Crystal  Symmetry  Case  Functional  Remark  ΔH_f [eV atom⁻¹]  experiment
rock-salt PbTe  Fm-3m  -  OFR2  -  -0.46  formation enthalpy -73.2 kJ/mol, or -0.379 eV/atom (B1, 298 K)
K3YF6  P21/c  -  DFT-LDA  -  -3.53  -
Ba2YInTe5  Cmc21, No. 36  -  SCAN  -  -1.50  -
LiBaB9O15  R-3c, No. 167  -  revPBE+D3  -  -2.44  -
dolomite (calcium magnesium carbonate)  -  -  HSE06 hybrid DFT  -  -2.24  formation enthalpy -2326.3 kJ/mol (298.15 K)
Sc5Sn3  P63/mcm, No. 193  -  r²SCAN+rVV10  -  -0.78  -
clinopyroxene LiCrGe2O6  P21/c, No. 14  -  PBE0  -  -1.98  -
cobalt monoboride  Pnma, No. 62  -  DFT (PBEsol)  -  -0.48  -
β-germanium nitride  -  -  AM05  -  -0.11  Ge3N4 (phase not stated): formation enthalpy -15.7 kcal/mol (298 K)
C15 ZrCr2  Fd-3m, No. 227  -  DFT (PBE)  -  -0.04  -
scheelite YLF  -  -  r2SCAN meta-GGA  -  -4.06  -
uranium tetraboride  P4/mbm, No. 127  -  r²SCAN+rVV10, corrected for spin-orbit coupling  -  -0.56  formation enthalpy -245.6 kJ/mol, or -0.50909 eV/atom (298 K)
CsHoZnTe3  Cmcm, No. 63  -  revPBE  -  -1.12  -
iridium(III) sulfide  Pbcn, No. 60  -  optB86b-vdW  -  -0.43  formation enthalpy -234 kJ/mol
URu2Si2  I4/mmm, No. 139  -  revTPSS  -  -0.70  -
Mn2Mo3O8  P63mc  -  PBE+D3  D3 may have made this false  -1.83  -
Tl4CdI6  P4/mnc, No. 128  -  vdW-DF2  -  -0.72  -
C14 ScMn2  P63/mmc, No. 194  -  r²SCAN+D3  -  -0.14  -
rock-salt uranium monoxide  -  -  r²SCAN+D3  -  -2.56  -
Pb2Nb2O3(SeO3)4  C2/c, No. 15  -  r²SCAN0  -  -1.56  -
RbPb2Br5  I4/mcm  -  LAK  -  -1.36  -
farringtonite magnesium phosphate  -  -  r²SCAN0  -  -2.92  formation enthalpy -3780.7 kJ/mol (298 K)
spinel FeCr2S4  Fd-3m  -  LAK  -  -0.98  formation enthalpy -488 kJ/mol (at 298 K, by galvanic cell measurements)
chromium monosilicide  P213, No. 198  geometry optimized with r2SCAN  RPA  -  -0.20  formation enthalpy -53.3 kJ/mol (298 K, Knudsen effusion mass spectrometry)